First-principles data

Formula & Space group & System & measured & Functional & Remark & Result \\
\hline
ordered Ga0.5Al0.5N & P3m1, trigonal & (0001) in-plane biaxial strain of +0.5% & - & PET-OMat-S (machine-learned potential) & - & volume 11.3 Å³ per atom \\
L12 Fe3Ga & Pm-3m & spins ferromagnetic & Fe3Ga (Pm-3m): volume = 12.67 Å³/atom (diffraction) & rSCAN & - & volume 12.0 Å³ per atom \\
ordered Si0.625Ge0.375 & P-43m, cubic & - & - & PBE+D2 & - & lowest optical phonon at the zone centre (negative if imaginary) 92.97 cm⁻¹ \\
TaVC2 & R-3m, rhombohedral & - & - & PBEsol & - & density 10.71 g/cm³; mean distance to the nearest neighbour 2.130 Å; lattice constant a 3.051 Å; lattice constant c 14.76 Å; mean distance from the Ta site to its 6 nearest neighbours 2.187 Å \\
4H diamond (C) & - & uniaxial strain ε = +0.8% along [0001] & unstrained C (diamond, Fd-3m): band gap = 5.5 eV (298 K) & GW (G₀W₀@PBEsol) & - & theoretical band gap 5.85 eV \\
CsCl-type CsI & - & (110) in-plane biaxial strain of -2.4% & unstrained CsI (Pm-3m): density = 4.51 g/cm³ (298 K, unactivated) & PBE & - & density 4.366 g/cm³; mean distance to the nearest neighbour 3.947 Å; shortest distance from I to its first shell of neighbours 3.947 Å; longest distance from I to its first shell of neighbours 4.063 Å; strain normal to the (110) plane 1.844 % \\
SnSi7 & Amm2 & - & - & GW (G₀W₀@PBEsol) & - & theoretical band gap 0.63 eV \\
Ta2O5 & Pmmn, orthorhombic & (010) in-plane biaxial strain of -1.5%, no out-of-plane cell relaxation & - & PBE & - & mean electron mass 0.42 electron masses \\
HgZnS2 & P3m1 & - & - & mBJ & - & hole mass (harmonic mean over directions) 0.535 m_e \\
InAl2P3 & P3m1, trigonal & P = 6 GPa & - & PBE & - & change in volume -6.751 % \\
Ir3PdGeSi3 & Pm & - & - & PBE & - & density of states within about 0.2 eV of the Fermi level 0.239 states/eV per atom \\
ordered Ge0.875Si0.125 & P3m1, trigonal & uniaxial strain ε = -2.25% along [11-20] & - & PBEsol & - & theoretical band gap 0.00 eV \\
NbW2MoSe8 & Imm2, orthorhombic & (010) in-plane biaxial strain of +1.5% & - & PBE+D3(BJ) & - & lattice constant a 3.366 Å; lattice constant b 25.09 Å; lattice constant c 5.834 Å; density 8.009 g/cm³; mean distance to the nearest neighbour 2.551 Å; shortest distance from Se to its first shell of neighbours 2.545 Å \\
alpha-alane (AlH3) & - & (0001) in-plane biaxial strain of -2.4%, no out-of-plane cell relaxation & - & r²SCAN & doubtful & hole mass (harmonic mean over directions) 1.549 m_e \\
ordered In0.5Al0.5P0.75As0.25 & Pm, monoclinic & - & - & HSE06@PBE & - & theoretical band gap 1.69 eV \\
In3Sb2As & P3m1, trigonal & applied [0001]–[11-20] shear of +2.25% & - & PBE & - & mean distance to the nearest neighbour 2.770 Å; shortest distance from As to its first shell of neighbours 2.680 Å; longest distance from As to its first shell of neighbours 2.772 Å \\
Mg3ZnCd2S3Se3 & Cm, monoclinic & uniaxial strain ε = +1.5% along [010] & - & HSE06@PBE & - & theoretical band gap 2.59 eV \\
HfTi2Ta3N6 & Pmm2 & +0.75% uniaxial strain along [001] & - & CHGNet 0.3.0 (machine-learned potential) & - & energy relative to the unstrained cell 0.156 meV/atom; uniaxial stress, positive in tension 0.638 GPa \\
rock-salt CaO & Fm-3m & - & volume = 13.97 Å³/atom (293 K, diffraction) & rigid-ion Morse (force field) & - & volume 13.6 Å³ per atom \\
ordered GeS0.5Se1.5 & C2, monoclinic & - & - & HSE06@PBE & - & theoretical smallest direct gap 2.707 eV \\
AgTlB4C4 & P2/m & - & - & PBE & - & volume 12.6 Å³ per atom \\
HfNi6Al & P4/mmm, tetragonal & - & - & MACE-MPA-0 (machine-learned potential) & - & lowest optical phonon at the zone centre (negative if imaginary) 118.1 cm⁻¹ \\
Ge2Si & C2/m, monoclinic & - & - & PBEsol & - & volume 21.9 Å³ per atom \\
CuBiN2 & I-42d, tetragonal & - & - & LDA & doubtful & mean distance from the Bi site to its 4 nearest neighbours 2.221 Å \\
PbGeC14 & Imm2, orthorhombic & - & - & PET-MAD-S 1.6 (machine-learned potential) & - & volume 8.0 Å³ per atom \\
alpha-MoSi2 & - & uniaxial strain ε = +0.8% along [110] & - & PBE & - & mean transverse strain -0.103 % \\
KFeTe2 & C2/c, monoclinic & - & - & HSE06 & doubtful: the step to a band edge, which was taken from another method's bands, may not hold here & theoretical band gap 1.32 eV \\
AgBiI4 & Imma & - & - & r²SCAN & - & mean electron mass 0.40 electron masses \\
PtAuNi2Si2 & P3m1, trigonal & (0001) in-plane biaxial strain of -1.5% & - & LDA & - & lattice constant a 3.778 Å; lattice constant c 6.491 Å; density 11.71 g/cm³; mean distance to the nearest neighbour 2.298 Å; shortest distance from Ni to its first shell of neighbours 2.180 Å; longest distance from Ni to its first shell of neighbours 2.915 Å \\
LiBiO3 & R-3c, rhombohedral & P = 2 GPa & - & PBEsol & - & change in volume -1.665 % \\
ordered Rb0.5K0.5AlCl4 & Cmmm, orthorhombic & - & - & PBEsol & - & hole mass (harmonic mean over directions) 3.113 m_e \\
MgSnS2 & P4/nmm, tetragonal & P = 4 GPa & - & GLLB-SC & - & mean electron mass 0.85 electron masses \\